DFT results

compound & space group & case & functional & remark & electron work function [eV] & expt. \\
\hline
Heusler LiPd2Ge & Fm-3m & (110) surface, 4.2 Å film & GGA-PBEsol & - & 4.07 & - \\
nickel monosilicide & - & (001) thin film, ca. 9 Å thick, outermost nickel exchanged for iridium & r²SCAN & - & 4.88 & - \\
dhcp Al & P63/mmc & (0001) surface, 11.8 Å film & r²SCAN & - & 4.12 & Al (Fm-3m): work function = 4.25 eV (approximate value) \\
RhPt & R-3m, rhombohedral & (10-10)-oriented surface, film 5.5 angstroms in thickness & GGA-PBE & - & 5.14 & - \\
L10 PdPt & - & (101)-oriented surface, film 11.2 angstroms in thickness & GGA-PBE & - & 5.45 & - \\
VSnS$_{3}$Se & P2$_{1}$/m, monoclinic & isolated sheet, 1L & LDA & - & 5.83 & - \\
rock-salt yttrium monoantimonide & - & (001)-oriented surface, film 9.2 angstroms in thickness & r2SCAN+rVV10 & doubtful & 3.84 & - \\
CaMnCoP$_{2}$ & I-4m2, tetragonal & (100)-oriented surface, film 5.7 angstroms in thickness & PW91 & doubtful & 4.04 & - \\
Ni2GaAl2 & P3m1 & (11-20) surface, 4.0 Å film & GGA-PBEsol & - & 4.66 & - \\
CuSnAs2 & I-42d & (110) surface, 8.2 Å film & GGA-PBE & - & 4.75 & - \\
hexagonal molybdenum monophosphide & - & (11-20)-oriented surface, film 11.3 angstroms in thickness & RPBE & - & 4.29 & - \\
WAl12 & Im-3 & (001) surface, 11.3 Å film & GGA-PBEsol & - & 4.12 & - \\
Hf5ZrN6 & C2/m & (100) surface, 13.5 Å film & r²SCAN & - & 2.16 & - \\
PtAu$_{3}$ & C2/m, monoclinic & (010)-oriented surface, film 5.7 angstroms in thickness & RPBE & - & 4.69 & - \\
Ta2NbGe6 & C222 & (001) surface, 13.6 Å film & r2SCAN+SOC & - & 4.46 & - \\
MnP-type palladium monosilicide & - & (010)-oriented surface, film 5.2 angstroms in thickness & GGA-PBE & - & 4.54 & - \\
half-Heusler NbRuSb & F-43m, cubic & (110)-oriented surface, film 10.9 angstroms in thickness & r²SCAN & - & 4.16 & - \\
hexagonal Laves phase zirconium dialuminide & - & (10-10)-oriented surface, film 13.7 angstroms in thickness & MS2 & - & 3.82 & - \\
Cd3SSe2 & P-3m1 & (10-10) surface, 13.6 Å film & GGA-PBEsol & - & 4.50 & - \\
LiSc$_{2}$Ga$_{2}$ & P4/mbm, tetragonal & (100)-oriented surface, film 13.7 angstroms in thickness & GGA-PBE & - & 3.48 & - \\
TaTiSi2 & - & (010) film, about 10 Å thick (on the ordered crystal's own axes) & GGA-PBE & - & 4.17 & - \\
W2SeTe3 & Pm & sheet, 3 layers & r²SCAN & doubtful & 4.52 & - \\
nickel monoaluminide & P6/mmm, hexagonal & (10-11)-oriented surface, film 10.5 angstroms in thickness & LDA & - & 4.49 & NiAl (Pm-3m): work function = 4.8 eV (single crystal, (110) face) \\
CoNiCu & I4mm, tetragonal & (100)-oriented surface, film 3.7 angstroms in thickness & r²SCAN & - & 4.27 & - \\
Ti$_{2}$Mo$_{5}$ & C2/m, monoclinic & (001)-oriented surface, film 13.9 angstroms in thickness & GGA-PBEsol & - & 3.94 & - \\
PtPd$_{2}$Hg & C2/m, monoclinic & (010)-oriented surface, film 7.3 angstroms in thickness & GGA-PBE & - & 4.74 & - \\
InC & P63/mmc & (0001) surface, 12.5 Å film & r²SCAN & - & 4.47 & - \\
alpha-Ti & P63/mmc & (0001) surface, 9.2 Å film & GGA-PBE & - & 4.48 & work function = 4.45 eV (hcp, (0001) face) \\
PtPdAuIn & Pmm2 & (110) surface, 9.5 Å film & vdW-DF2 & - & 4.75 & - \\
W$_{2}$MoSi$_{6}$ & C2/m, monoclinic & (100)-oriented surface, film 3.9 angstroms in thickness & GGA-PBEsol & - & 4.49 & - \\
tantalum disulphide & - & isolated sheet & GGA-PBEsol & - & 5.95 & - \\
CsCl-type MnPd & - & (110)-oriented surface, film 13.0 angstroms in thickness & GGA-PBEsol & not the ground state & 4.62 & - \\